At the r²SCAN level, 1T-tantalum disulfide shows a volume of 20 Å³ per atom. In experiments on TaS2 (Fmm2), the volume is 35.06 Å³/atom (diffraction).

At the HSE level, BTO (space group Cmc2₁) shows a calculated band gap of 3.5 eV. In the lab, BaTiO3 (tetragonal, P4mm) shows a band gap of 3.3 eV.

At the HSE level, CaBiO2I (space group I4mm) shows a calculated least direct gap of 3.31 eV.

At the r²SCAN level, Li₂PtH₂ (space group I4/mmm) shows a formation energy of -0.6 eV per atom.

At the r2SCAN+rVV10 level, SrZnAs₂ (space group P2₁/m) shows a density of 5.53 g/cm³, an energy above competing phases of 15 meV/atom, a cohesive energy of 3.28 eV/atom and a states at Fermi level of 0.05 per eV per atom.

At the r²SCAN level, strontium hydride (space group Fm-3m) shows a shear modulus of 27 GPa and a Young's modulus of 64 GPa.

According to r2SCAN+rVV10, Li₂AgBiBr₆ (space group C2) has a magnetic moment of 0.0 μB per atom.

At the r²SCAN level, Sc₂HgH₂ (space group I4/mmm) shows a phonon-limited resistivity at 300 K of 32 μΩ cm.

At the r²SCAN level, Li2CN2 (space group I4/mmm) shows an electron effective mass of 0.75 electron masses.

According to r2SCAN+rVV10, SrAc₂Te₂Se (space group Immm) has a volume of 35 Å³ per atom.

At the r2SCAN+rVV10 level, BaHgSbP (space group P4/nmm) shows a magnetic moment of 0.0 μB per atom.

At the HSE level, rubidium thiocyanate (space group R3m) shows a calculated least direct gap of 5.48 eV.